Calculated properties

Calculations on ordered Ge₀.₅Si₀.₅O₂ [C2] with GGA-PBE yield an E_f of -2.13 eV atom⁻¹.
Calculations on Cl at the S position in tungsten disulfide (WS₂) [P6₃/mmc] (1 out of 16) with PBE+D3(BJ) yield a lattice constant a of 3.147 Å, a lattice parameter c of 12.14 Å, an average nearest-neighbor distance at the 3-coordinate dopant site of 2.512 Å and a change in average atomic volume of -0.222 %.
Calculations on ordered In₀.₅Ga₀.₅P₀.₅Sb₀.₅ [R3m] with GGA-PBE yield a lattice constant a of 4.286 Å and a lattice parameter c of 21.42 Å.
Calculations on CaFeCoAs₂ [I-4m2] with MACE-MPA-0 (machine-learned potential) (remark: doubtful: it relaxed to a cell whose proportions differ from the given one's by over 8%) yield an E_f of -0.58 eV atom⁻¹.
With r²SCAN, we obtain for the Cu2Sb-type manganese aluminum germanide (100) surface (7.7 Å slab) a theoretical Eg of 0.00 eV. Experimentally, bulk MnAlGe (P4/nmm) has a band gap of 0 eV (metallic, no gap).
With r2SCAN+rVV10, we obtain for ordered NiGe₀.₅Si₀.₅ [Pmc2₁] an E_f of -0.37 eV atom⁻¹.
Calculations on Ta substituting for W in ZrWMo2Si4 [Pmm2] (1 in 4) with SevenNet-0 (machine-learned potential) yield a substitution energy of -0.74 eV.
Calculations on the 2H-gallium antimonide (10-10) surface (15.2 Å slab) with HSE06 yield an electron affinity χ of 3.78 eV. Experimentally, GaSb (zinc blende, F-43m) has an electron affinity of 4.06 eV.